Simulation summary

r2SCAN+D3(BJ) gives ScAgTe2 [R3m] a formation energy of -0.92 eV/atom.
HSE06 gives Ca3Cu2Zn2P4 [P-3m1] a calculated smallest direct gap of 1.085 eV.
r2SCAN gives V2Pd2C [R-3m] a lattice constant a of 2.854 Å, a lattice constant c of 26.27 Å, a density of 8.780 g/cm³ and a mean distance to the nearest neighbour of 2.265 Å.
HSE06 predicts that Rb6OTe2 [P-3m1] has a calculated band gap of 2.44 eV.
PET-OMAD-S (machine-learned potential) gives Y3SeS2 [P-3m1] (remark: without LO-TO splitting) a highest zone-center phonon frequency of 297 cm-1.
r2SCAN predicts that KAgZrF6 [P312] has a formation energy of -3.19 eV/atom.
AK13 gives CsLiO [P4/nmm] a mean electronic relative permittivity of 3.377 and a long-wavelength refractive index (mean over directions) of 1.838.
r2SCAN+D3(BJ) gives AlLa [Pm-3m] a density of states within about 0.2 eV of the Fermi level of 0.294 states/eV per atom, a mean Fermi velocity of 5.327 10⁵ m/s, a Drude plasma energy (mean over directions) of 3.150 eV and a resistivity times mean free path, ρλ (mean over directions) of 35.54 10⁻¹⁶ Ω m².
WC gives Al4NAs3 [Amm2] a density of states within about 0.2 eV of the Fermi level of 0.129 states/eV per atom.
BLYP gives CaAgZnAl2 [Imm2] (on the lattice of SrAgZnAl2) a density of states within about 0.2 eV of the Fermi level of 0.467 states/eV per atom.
PBEsol gives ZrNi4Ag [F-43m] an electron-phonon coupling constant λ of 0.139 and an electrons' mean free path at 300 K of 9.674 nm.
r2SCAN predicts that LaCuOTe [P4/nmm] (constrained to the AcCuOTe lattice) (remark: without LO-TO splitting) has a highest zone-center phonon frequency of 386 cm-1.
PBEsol gives WNi6Zn [P4/mmm] ((001)-plane biaxial strain: +2%) a lowest optical phonon at the zone centre (negative if imaginary) of 137.2 cm⁻¹.
r2SCAN gives HfNbW2C4 [Pmm2] a density of states within about 0.2 eV of the Fermi level of 0.373 states/eV per atom.
MACE-MPA-0 (machine-learned potential) gives CuPtAl2 [Cmmm] a formation energy of -0.61 eV/atom.
PBEsol predicts that Mg4SnZnO6 [P-3m1] has a lowest optical phonon at the zone centre (negative if imaginary) of -62.88 cm⁻¹, an onset of strong absorption (10 per μm) of 1.076 eV, a reflectance at 589 nm of 11.83 %, a refractive index at 589 nm of 1.935, an extinction coefficient at 589 nm of 0.405 and a refractive index at 193 nm of 2.347.
r2SCAN+D3(BJ)-ATM predicts that NaB2NbO6 [R-3] (remark: doubtful) has a mean electron effective mass of 1.45 m_e.
PBEsol predicts that HgLaScCd [F-43m] has a density of states within about 0.2 eV of the Fermi level of 1.440 states/eV per atom, a mean Fermi velocity of 2.125 10⁵ m/s, a shear modulus (Hill average) of 15.97 GPa, a Young's modulus (Hill average) of 44.23 GPa, an elastic constant C11 of 75.12 GPa and an elastic constant C12 of 58.71 GPa.
r2SCAN predicts that CuIn2SnBi [P3m1] has a volume of 25.7 Å³/atom.
HSE06 gives CaFeCoP2 [I-4m2] (constrained to the BaFeCoP2 lattice) a calculated band gap of 0.00 eV.
HSE06 predicts that GaAl3As2PSb [Cm] has a mean distance from P to its 4 nearest neighbours of 2.417 Å and a mean distance from As to its 4 nearest neighbours of 2.479 Å.
SevenNet-0 (machine-learned potential) predicts that ordered InP0.25Sb0.75 [P3m1] has an elastic constant C44 of 11.38 GPa, a Poisson's ratio (Hill average) of 0.358, a Vickers hardness (empirical estimate) of 1.778 GPa, a longitudinal speed of sound in a polycrystal of 3.189 km/s, a transverse speed of sound in a polycrystal of 1.501 km/s and an elastic Debye temperature of 155.3 K.
LAK predicts that CdZn3Se2STe [Cm] (remark: doubtful: it includes the strain energy of another functional's geometry) has a formation energy of -0.81 eV/atom.
PET-OMAD-S (machine-learned potential) predicts that Ba2CaBi2 [P-3m1] has a volume of 41.7 Å³/atom.
PBEsol predicts that PtIr2Cu [P4/mmm] has a bulk modulus of 291 GPa.
r2SCAN predicts that ScAl3N4 [P3m1] (+1% biaxial strain in the (0001) plane) has a lattice constant a of 3.227 Å, a lattice constant c of 10.20 Å, a density of 3.283 g/cm³, a mean distance to the nearest neighbour of 1.915 Å, a shortest distance from N to its first shell of neighbours of 1.883 Å and a longest distance from N to its first shell of neighbours of 2.166 Å.
r2SCAN predicts that CaSnPb3S5 [Imm2] has a hole mass (harmonic mean over directions) of 0.247 m_e.
r2SCAN+D3(BJ) predicts that ordered GaSe0.5S0.5 [P3m1] has a volume of 23.0 Å³/atom.
r2SCAN gives Cu4As [I4/m] (under uniaxial strain of +2.4% in the [110] direction) a lowest optical phonon at the zone centre (negative if imaginary) of 110.7 cm⁻¹.
r2SCAN+D3(BJ) predicts that Cs2TeO4 [I4/mmm] has a formation energy of -1.50 eV/atom.
PET-OMAD-S (machine-learned potential) predicts that D019 AlZr3 has a volume of 20.4 Å³/atom. When AlZr3 (Pm-3m) is measured, the volume is 21.18 Å³/atom (diffraction).
LDA gives Bi2ScAlO6 [R3] (remark: doubtful: it includes the strain energy of another functional's geometry) an energy of mixing from BiAlO3 and BiScO3 in the R3c structure of 7.053 meV/atom.